| Crystal | Space group | measured | Functional | Volume [Å³ per atom] |
|---|---|---|---|---|
| In2BaP2 | P63/mmc | In2BaP2 (P21/m): volume = 26.92 Å³/atom (90 K, diffraction) | DFT (r2SCAN) | 28 |
| SnBa3O | Imma | SnBa3O (Pm-3m): volume = 32.34 Å³/atom (diffraction) | DFT-PBE | 33 |